Calculated properties

orthorhombic GeS by r2SCAN+rVV10 with independent particles and HSE06's gap -> ε∞ (IPA) 10.34, difference in optical absorption threshold between polarizations 0.49 eV, theoretical maximum solar cell efficiency for a film 500 nm thick 14.8 %, optical absorption coefficient α at 589 nm 0.38 per μm [expt.: electronic permittivity 14.8 (along c)]
BS₂ (P2₁/c, monoclinic) by r2SCAN with independent particles and HSE06's gap -> ε∞ (IPA) 4.33, Abbe's number 15.2, difference in optical absorption threshold between polarizations 0.53 eV, optical absorption coefficient α at 589 nm 0.00 per μm
Ca₂P₂Se₆ (P2₁/c, monoclinic) by an independent-particle absorption spectrum (r2SCAN+rVV10, shifted to HSE06's gap) -> ε∞ (IPA) 6.50, Δn(ω→0) in the IPA 0.083, static refractive index in the independent-particle approximation 2.55, Abbe's number 11.5, difference in optical absorption threshold between polarizations 0.13 eV, calculated energy of the absorption threshold above the fundamental gap 0.16 eV
ilmenite NaBiO3 (R-3) by r2SCAN with independent particles and r2SCAN's gap -> ε∞ (IPA) 4.48, difference in optical absorption threshold between polarizations 0.12 eV
K₂₂Si₁₀O₂₁ (P1, triclinic) by r2SCAN with independent particles and HSE06's gap -> ε∞ (IPA) 3.35, difference in optical absorption threshold between polarizations 0.65 eV, theoretical maximum solar cell efficiency for a film 500 nm thick 17.0 %, optical absorption coefficient α at 589 nm 0.00 per μm
Na₂C₂ (I4₁/acd, tetragonal) by r2SCAN with independent particles and HSE06's gap -> ε∞ (IPA) 2.64, Abbe's number 29.1, difference in optical absorption threshold between polarizations 0.52 eV, optical absorption coefficient α at 589 nm 0.00 per μm
Zr₃O₃N₂ (Cmcm, orthorhombic) by r2SCAN with independent particles and HSE06's gap -> ε∞ (IPA) 5.05, Abbe's number 23.1, difference in optical absorption threshold between polarizations 0.32 eV, optical absorption coefficient α at 589 nm 0.00 per μm
KAg2NbS4 (I-42m), gap: own, wavelength: 589, thickness: 500 by PBE with independent particles and PBE's gap -> ε∞ (IPA) 8.63
CsMoAsO6 (Pnma) by r2SCAN with independent particles and HSE06's gap -> ε∞ (IPA) 4.79, Abbe's number 14.0, difference in optical absorption threshold between polarizations 0.15 eV, theoretical maximum solar cell efficiency for a film 500 nm thick 1.2 %, optical absorption coefficient α at 589 nm 0.00 per μm
Cs2Ag3I7 (Pm) by r2SCAN+rVV10 with independent particles and HSE06's gap -> ε∞ (IPA) 5.28, difference in optical absorption threshold between polarizations 1.93 eV, theoretical maximum solar cell efficiency for a film 500 nm thick 24.3 %, optical absorption coefficient α at 589 nm 10.46 per μm
InGaSe2 (R3m), gap: HSE06, wavelength: 821, thickness: 500 by r2SCAN with independent particles and HSE06's gap -> ε∞ (IPA) 7.05
SnGeS2 (Pmn21) by r2SCAN with independent particles and optB86b-vdW's gap -> ε∞ (IPA) 14.30, difference in optical absorption threshold between polarizations 0.11 eV
SnMoO₄ (P2₁3, cubic) by r2SCAN with independent particles and HSE06's gap -> ε∞ (IPA) 4.67, Abbe's number 17.8, difference in optical absorption threshold between polarizations 0.00 eV, optical absorption coefficient α at 589 nm 0.00 per μm
Hg₃ZrSe₂Cl₆ (P2₁/c, monoclinic) by r2SCAN+rVV10 with independent particles and HSE06's gap -> ε∞ (IPA) 4.84, Abbe's number 15.5, difference in optical absorption threshold between polarizations 0.05 eV, optical absorption coefficient α at 589 nm 0.00 per μm
HgIn2Se2 (P-6m2) by r2SCAN+rVV10 with independent particles and HSE06's gap -> ε∞ (IPA) 7.75, difference in optical absorption threshold between polarizations 1.20 eV, theoretical maximum solar cell efficiency for a film 500 nm thick 28.4 %, optical absorption coefficient α at 589 nm 2.79 per μm
BaCdAsH (P3m1, trigonal) by r2SCAN with independent particles and r2SCAN's gap -> ε∞ (IPA) 9.58, difference in optical absorption threshold between polarizations 0.21 eV
Y₆NiI₁₀ (P1̄, triclinic) by r2SCAN+rVV10 with independent particles and HSE06's gap -> ε∞ (IPA) 7.48, difference in optical absorption threshold between polarizations 0.05 eV, theoretical maximum solar cell efficiency for a film 30 nm thick 11.5 %, optical absorption coefficient α at 589 nm 1.66 per μm
BiSeBr (Pmn21) by r2SCAN+rVV10 with independent particles and r2SCAN+rVV10's gap -> ε∞ (IPA) 9.87, difference in optical absorption threshold between polarizations 0.28 eV
Ba₂TiSnO₆ (Fm3̄m, cubic) by r2SCAN with independent particles and G0W0's gap -> ε∞ (IPA) 4.31, Abbe's number 32.0, difference in optical absorption threshold between polarizations 0.00 eV, optical absorption coefficient α at 230 nm 35.29 per μm
NbOBr₂ (C2, monoclinic) by an independent-particle absorption spectrum (r2SCAN, shifted to HSE06's gap) -> ε∞ (IPA) 5.69, Δn(ω→0) in the IPA 0.413, static refractive index in the independent-particle approximation 2.39, calculated energy of the absorption threshold above the fundamental gap 0.33 eV
Si₂P₄O₃F₂ (P2₁, monoclinic) by r2SCAN+rVV10 with independent particles and HSE06's gap -> ε∞ (IPA) 5.65, difference in optical absorption threshold between polarizations 1.58 eV, theoretical maximum solar cell efficiency for a film 500 nm thick 30.0 %, optical absorption coefficient α at 589 nm 5.27 per μm
Ba₂UO₂I₂F₄ (I4/mmm, tetragonal) by an independent-particle absorption spectrum (r2SCAN, shifted to HSE06's gap) -> ε∞ (IPA) 3.24, Abbe's number 27.5, difference in optical absorption threshold between polarizations 0.14 eV, calculated energy of the absorption threshold above the fundamental gap 0.09 eV
LiZnN (P6₃mc, hexagonal) by r2SCAN with independent particles and rev-vdW-DF2's gap -> ε∞ (IPA) 8.59, difference in optical absorption threshold between polarizations 1.93 eV
Au₃Sc₂InO₆ (P6₃/mcm, hexagonal) by r2SCAN+rVV10 with independent particles and HSE06's gap -> ε∞ (IPA) 5.90, difference in optical absorption threshold between polarizations 0.16 eV, theoretical maximum solar cell efficiency for a film 500 nm thick 2.7 %, optical absorption coefficient α at 589 nm 0.00 per μm